According to r²SCAN, La2Ru2CPb2 [C2/m] (at 0.5 GPa) has an a of 12.00 Å, a cell parameter along the b axis of 4.370 Å, a lattice parameter c of 7.708 Å, a crystal density of 9.356 g/cm3, an average nearest-neighbor distance of 2.382 Å and a smallest first-neighbour distance of carbon of 1.855 Å.
According to r²SCAN, Si6CSn4Ge [No. 1] (ε_biax = -0.5% in the (010) plane) has an a of 5.606 Å, a cell parameter along the b axis of 6.897 Å, a lattice parameter c of 7.979 Å, a crystal density of 4.514 g/cm3, an average nearest-neighbor distance of 2.275 Å and a smallest first-neighbour distance of tin of 2.518 Å.
According to r2SCAN+D3(BJ), 1T-vanadium disulfide has an a of 3.177 Å, a lattice parameter c of 5.778 Å, a crystal density of 3.784 g/cm3, an average nearest-neighbor distance of 2.335 Å, a smallest first-neighbour distance of vanadium of 2.335 Å and a first-shell V bond distance (max.) of 2.335 Å. When it is measured, a = 3.22 Å.
At the r²SCAN level, Cd6S5Se [P31m] shows an a of 7.268 Å, a lattice parameter c of 6.825 Å, a crystal density of 4.861 g/cm3 and an average nearest-neighbor distance of 2.556 Å.
At the HSE level, ZnSnP14 [No. 62] (+1.5% uniaxial strain parallel to [010]) shows an a of 12.97 Å, a cell parameter along the b axis of 9.942 Å, a lattice parameter c of 10.62 Å, a crystal density of 2.996 g/cm3, an average nearest-neighbor distance of 2.244 Å and a smallest first-neighbour distance of zinc of 2.445 Å.
At the r2SCAN+D3(BJ) level, Pt3Se4Te2 [No. 8] (under 4.5 GPa pressure) shows an a of 11.72 Å, a cell parameter along the b axis of 3.827 Å, a lattice parameter c of 8.186 Å, a crystal density of 10.47 g/cm3, an average nearest-neighbor distance of 2.546 Å and a smallest first-neighbour distance of platinum of 2.499 Å.
According to r²SCAN, ordered Ga2.5Al0.5NAs2 [No. 8] (-3% uniaxial strain parallel to [001]) has an a of 16.20 Å, a cell parameter along the b axis of 3.743 Å, a lattice parameter c of 7.351 Å, a crystal density of 5.375 g/cm3, an average nearest-neighbor distance of 2.151 Å and a smallest first-neighbour distance of arsenic of 2.349 Å.
According to r²SCAN, lapieite (CuNiSbS3) (ε_biax = -0.5% in the (001) plane) has an a of 4.875 Å, a cell parameter along the b axis of 7.399 Å, a lattice parameter c of 12.38 Å, a crystal density of 5.061 g/cm3, an average nearest-neighbor distance of 2.274 Å and a smallest first-neighbour distance of copper of 2.259 Å. When CuNiSbS3 (P212121) is measured, a = 4.9, b = 7.422, c = 12.508 Å (X-ray diffraction, on the paper's own axes). When unstrained CuNiSbS3 (lapieite, P212121) is measured, the density is 4.966 g/cm³ (calculated from X-ray cell).
According to r²SCAN, tetragonal platinum monosulfide has an a of 3.496 Å, a lattice parameter c of 6.111 Å, a crystal density of 10.10 g/cm3, an average nearest-neighbor distance of 2.322 Å, a smallest first-neighbour distance of sulfur of 2.322 Å and a first-shell S bond distance (max.) of 2.322 Å. In experiments on PtS (P42/mmc), a = 3.47, c = 6.11 Å (cooperite, 298 K, X-ray diffraction) and the density is 10.06 g/cm³.
According to r2SCAN+rVV10, germanium monosulfide (GeS) [No. 129] has an a of 3.835 Å, a lattice parameter c of 5.608 Å, a crystal density of 4.216 g/cm3 and an average nearest-neighbor distance of 2.404 Å. When GeS (amorphous) is measured, the density is 3.31 g/cm³ (freshly precipitated powder).
According to r²SCAN, Ca2LaNbO6 [No. 14] (-0.5% uniaxial strain parallel to [001]) has an a of 5.651 Å, a cell parameter along the b axis of 6.009 Å, a lattice parameter c of 9.907 Å, a crystal density of 4.856 g/cm3, an average nearest-neighbor distance of 2.099 Å and a smallest first-neighbour distance of niobium of 1.981 Å.
According to r²SCAN, Y6N5F [C2/m] (+1% biaxial strain in the (001) plane) has an a of 6.067 Å, a cell parameter along the b axis of 10.50 Å, a lattice parameter c of 5.976 Å, a crystal density of 5.776 g/cm3, an average nearest-neighbor distance of 2.377 Å and a smallest first-neighbour distance of nitrogen of 2.326 Å.
According to rVV10, C26H12S8 [No. 2] has an a of 5.995 Å, a cell parameter along the b axis of 13.43 Å, a lattice parameter c of 15.22 Å, a crystal density of 1.671 g/cm3 and an average nearest-neighbor distance of 1.293 Å. As measured, it has a = 6.033, b = 13.627, c = 15.26 Å (single crystal, 113 K, single-crystal X-ray diffraction, on the paper's own axes).
At the r²SCAN level, Cr4Al3 [No. 139] (ε_biax = +0.8% in the (001) plane) (remark: doubtful) shows an a of 3.017 Å, a lattice parameter c of 20.85 Å, a crystal density of 5.058 g/cm3, an average nearest-neighbor distance of 2.556 Å, a smallest first-neighbour distance of aluminum of 2.587 Å and a first-shell Al bond distance (max.) of 3.186 Å.
At the r²SCAN level, Rb2ZnPo2 [No. 72] shows an a of 7.715 Å, a cell parameter along the b axis of 14.96 Å, a lattice parameter c of 7.267 Å, a crystal density of 5.181 g/cm3 and an average nearest-neighbor distance of 3.156 Å.
At the r²SCAN level, AgTiSnS4 [No. 74] (+2% uniaxial strain parallel to [001]) shows an a of 7.221 Å, a cell parameter along the b axis of 7.562 Å, a lattice parameter c of 10.97 Å, a crystal density of 4.465 g/cm3, an average nearest-neighbor distance of 2.490 Å and a smallest first-neighbour distance of silver of 2.495 Å.
At the HSE level, Ga2Al3AsSb4 [Cm] (+2% uniaxial strain along [010]) shows an a of 22.26 Å, a cell parameter along the b axis of 4.377 Å, a lattice parameter c of 6.004 Å, a crystal density of 4.612 g/cm3, an average nearest-neighbor distance of 2.592 Å and a smallest first-neighbour distance of antimony of 2.652 Å.
According to r²SCAN, CaPt2AlSn [No. 129] (-1% uniaxial strain parallel to [110]) has an a of 4.243 Å, a lattice parameter c of 11.28 Å, a crystal density of 9.418 g/cm3, an average nearest-neighbor distance of 2.723 Å, a smallest first-neighbour distance of calcium of 3.236 Å and a first-shell Ca bond distance (max.) of 3.664 Å.
At the rVV10 level, CClN [No. 59] (remark: doubtful) shows an a of 3.785 Å. Measurements on CClN (Pmmn) find a = 3.977, b = 5.684, c = 5.74 Å (diffraction, on the paper's own axes).
According to r²SCAN, PdNi2InSb [P3m1] has an a of 4.200 Å, a lattice parameter c of 5.351 Å, a crystal density of 9.350 g/cm3, an average nearest-neighbor distance of 2.559 Å, a smallest first-neighbour distance of indium of 2.644 Å and a first-shell In bond distance (max.) of 2.796 Å.
According to r2SCAN+rVV10, AuSnBi [I4mm] has an a of 3.400 Å, a lattice parameter c of 12.90 Å, a crystal density of 11.69 g/cm3, an average nearest-neighbor distance of 3.000 Å and a shortest Au nearest-neighbor distance of 2.928 Å.
At the r²SCAN level, SrPbCu4O6 [No. 12] (-4.5% uniaxial strain parallel to [100]) shows an a of 7.489 Å, a cell parameter along the b axis of 7.203 Å, a lattice parameter c of 6.211 Å, a crystal density of 6.710 g/cm3, an average nearest-neighbor distance of 2.007 Å and a smallest first-neighbour distance of strontium of 2.598 Å.
According to r²SCAN, HP2-silicon disulfide has an a of 7.379 Å, a cell parameter along the b axis of 7.517 Å, a lattice parameter c of 15.05 Å, a crystal density of 2.249 g/cm3, an average nearest-neighbor distance of 2.136 Å and an angle β between the conventional lattice vectors a and c of 102.0 degrees. In experiments on SiS2 (orthorhombic, Ibam), the density is 2.02 g/cm³.
According to r2SCAN+rVV10, TiMoReSe6 [No. 8] has an a of 16.16 Å, a cell parameter along the b axis of 3.337 Å, a lattice parameter c of 7.496 Å, a crystal density of 7.116 g/cm3, an average nearest-neighbor distance of 2.519 Å and an angle β between the conventional lattice vectors a and c of 111.9 degrees.
According to HSE, MgHF [No. 31] has an a of 3.025 Å, a cell parameter along the b axis of 4.585 Å, a lattice parameter c of 4.577 Å, a crystal density of 2.318 g/cm3 and an average nearest-neighbor distance of 1.963 Å.
According to r²SCAN, Ga3B2SbN3As3 [No. 157] has an a of 6.074 Å, a lattice parameter c of 5.601 Å, a crystal density of 5.746 g/cm3, an average nearest-neighbor distance of 1.911 Å, a smallest first-neighbour distance of nitrogen of 1.522 Å and a first-shell N bond distance (max.) of 2.268 Å.
At the r2SCAN+D3(BJ) level, C28H18N2O2 [No. 14] (under 4.5 GPa pressure) shows an a of 20.77 Å, a cell parameter along the b axis of 6.201 Å, a lattice parameter c of 6.018 Å, a crystal density of 1.777 g/cm3, an average nearest-neighbor distance of 1.146 Å and a smallest first-neighbour distance of hydrogen of 1.013 Å. As measured, C28H18N2O2 (P21/c) has a = 21.28, b = 7.011, c = 6.54 Å (single crystal, 271 K, single-crystal X-ray diffraction, on the paper's own axes).
According to r²SCAN, YTa7O19 [P-6c2] (+1.5% biaxial strain in the (0001) plane) has an a of 6.304 Å, a lattice parameter c of 19.74 Å, a crystal density of 8.112 g/cm3, an average nearest-neighbor distance of 1.988 Å, a smallest first-neighbour distance of yttrium of 2.410 Å and a first-shell Y bond distance (max.) of 2.609 Å.
According to r²SCAN, NbRuIrCu [No. 47] (ε_biax = +2.4% in the (001) plane) has an a of 3.704 Å, a cell parameter along the b axis of 4.017 Å, a lattice parameter c of 3.905 Å, a crystal density of 12.85 g/cm3, an average nearest-neighbor distance of 2.691 Å and a smallest first-neighbour distance of niobium of 2.691 Å.
At the r²SCAN level, Si5CSn4 [No. 160] (under 3 GPa pressure) shows an a of 3.987 Å, a lattice parameter c of 49.33 Å, a crystal density of 4.602 g/cm3, an average nearest-neighbor distance of 2.381 Å, a smallest first-neighbour distance of carbon of 2.195 Å and a first-shell C bond distance (max.) of 2.379 Å.
At the r²SCAN level, TaNb2VN4 [No. 25] (ε_biax = +2% in the (001) plane) shows an a of 2.967 Å, a cell parameter along the b axis of 5.768 Å, a lattice parameter c of 4.967 Å, a crystal density of 9.253 g/cm3, an average nearest-neighbor distance of 2.183 Å and a smallest first-neighbour distance of vanadium of 2.172 Å.
At the HSE level, chalcopyrite copper indium sulfide [No. 122] (under 4.5 GPa pressure) shows an a of 5.422 Å, a lattice parameter c of 10.98 Å, a crystal density of 4.988 g/cm3, an average nearest-neighbor distance of 2.322 Å, a smallest first-neighbour distance of sulfur of 2.283 Å and a first-shell S bond distance (max.) of 2.439 Å. Measurements on CuInS2 (I-42d) at ambient pressure find a = 5.523, c = 11.125 Å (single crystal, powder X-ray diffraction). Measurements on CuInS2 (chalcopyrite, I-42d) at ambient pressure find a density of 4.75 g/cm³.